{"compound": "PaCsS₃", "space_group": "P6₃/mmc, #194", "method": "r2SCAN+rVV10", "ΔH_f [eV atom⁻¹]": -1.75}
{"compound": "TlC₄O₂F₂", "space_group": "P-1, #2", "method": "r2SCAN+rVV10", "ΔH_f [eV atom⁻¹]": -0.90}
{"compound": "Ru₂FeTi", "space_group": "Fm-3m, #225", "method": "DFT-PBE", "ΔH_f [eV atom⁻¹]": -0.27}
{"compound": "Pt₂SBr₂", "space_group": "I-4m2, #119", "system": "nonmagnetic calculation", "method": "DFT-PBE", "ΔH_f [eV atom⁻¹]": -0.34}
{"compound": "TaI₂Br₃", "space_group": "Pmmn, #59", "method": "rev-vdW-DF2", "ΔH_f [eV atom⁻¹]": -0.66}
{"compound": "Ti₂Fe₂La₃O₁₂", "space_group": "R3, #146", "method": "DFT (r2SCAN)", "ΔH_f [eV atom⁻¹]": -2.96}
{"compound": "MoAs₂", "space_group": "C2/m, #12", "method": "DFT-PBE", "ΔH_f [eV atom⁻¹]": -0.25}
{"compound": "Te₂Cl", "space_group": "P-1, #2", "system": "nonmagnetic calculation", "method": "r2SCAN+D4", "ΔH_f [eV atom⁻¹]": -0.21}
{"compound": "CoO₂", "space_group": "Pnnm, #58", "method": "r2SCAN+U+rVV10", "ΔH_f [eV atom⁻¹]": -0.89}
{"compound": "AlRbS₂", "space_group": "C2/c, #15", "method": "HSEsol", "ΔH_f [eV atom⁻¹]": -1.44}
{"compound": "NiKAs", "space_group": "Pnma, #62", "method": "DFT (r2SCAN)", "ΔH_f [eV atom⁻¹]": -0.43}
{"compound": "SnMnO₄", "space_group": "P2/c, #13", "method": "r2SCAN+U", "ΔH_f [eV atom⁻¹]": -1.86}
{"compound": "MgCoRuSb", "space_group": "F-43m", "method": "DFT (r2SCAN)", "ΔH_f [eV atom⁻¹]": -0.07}
{"compound": "ZnTe", "space_group": "R3m, #160", "method": "DFT-PBE", "ΔH_f [eV atom⁻¹]": -0.16, "experiment": "ZnTe (F-43m): formation enthalpy = -120 kJ/mol (298 K, thermochemical tables)"}
{"compound": "LiRbTeO₃", "space_group": "P6₃, #173", "method": "DFT-PBE", "ΔH_f [eV atom⁻¹]": -1.49}
{"compound": "LiSmO2", "space_group": "Pnma", "method": "DFT-PBE", "ΔH_f [eV atom⁻¹]": -2.82}
{"compound": "LuCa₂H₇", "space_group": "P3m1, #156", "method": "r2SCANh", "ΔH_f [eV atom⁻¹]": -0.65}
{"compound": "β-HgS", "space_group": "F-43m, #216", "method": "DFT (r2SCAN)", "ΔH_f [eV atom⁻¹]": -0.21, "experiment": "formation enthalpy = -53.56 kJ/mol (black, 298 K)"}
{"compound": "RhTi₃N", "space_group": "Cmcm, #63", "method": "DFT-PBEsol", "ΔH_f [eV atom⁻¹]": -1.17}
{"compound": "OsTa5Se3", "space_group": "Pmmn", "method": "r2SCAN+rVV10", "ΔH_f [eV atom⁻¹]": -0.52}
{"compound": "NaCrO2", "space_group": "Fd-3m", "method": "DFT (r2SCAN)", "ΔH_f [eV atom⁻¹]": -2.25, "experiment": "NaCrO2 (R-3m): formation enthalpy = -876.5 kJ/mol (298 K, Kubaschewski's thermochemical tables)"}
{"compound": "Os₂MgU", "space_group": "Fm-3m, #225", "method": "DFT-PBE", "ΔH_f [eV atom⁻¹]": 0.06}
{"compound": "Be₇O₆F₂", "space_group": "Cm, #8", "method": "DFT (r2SCAN)", "ΔH_f [eV atom⁻¹]": -3.03}
{"compound": "PuSiO4", "space_group": "I41/amd", "method": "DFT (r2SCAN)", "ΔH_f [eV atom⁻¹]": -3.26}
{"compound": "Al₂CaSi₂", "space_group": "P-3m1, #164", "method": "hybrid DFT (HSE06)", "ΔH_f [eV atom⁻¹]": -0.33}
{"compound": "InYSe₂", "space_group": "Amm2, #38", "method": "HSEsol", "ΔH_f [eV atom⁻¹]": -1.40}
{"compound": "Cs2LiInF6", "space_group": "Fm-3m", "method": "PBE0", "ΔH_f [eV atom⁻¹]": -2.85}
{"compound": "PdLi₇", "space_group": "P-6m2, #187", "method": "DFT (r2SCAN)", "ΔH_f [eV atom⁻¹]": -0.10}
{"compound": "SiI₂ClF₅", "space_group": "P1, #1", "method": "r2SCAN+D4", "ΔH_f [eV atom⁻¹]": -2.06}
{"compound": "Mn₃Sb₂", "space_group": "P4₂/mcm, #132", "method": "r2SCAN+rVV10", "ΔH_f [eV atom⁻¹]": -0.11}
{"compound": "Ni₃U₂Si", "space_group": "P6₃/mmc, #194", "method": "DFT (r2SCAN)", "ΔH_f [eV atom⁻¹]": -0.47}
{"compound": "AlB2-type GdB₂", "method": "DFT-PBE", "ΔH_f [eV atom⁻¹]": -0.48}